When PtAs2 (P-3m1) (started as C2/m) is calculated with rev-vdW-DF2, the V/N is 19.1 Å3/atom. In experiments on PtAs2 (Pa-3), the volume is 17.70 Å³/atom (diffraction).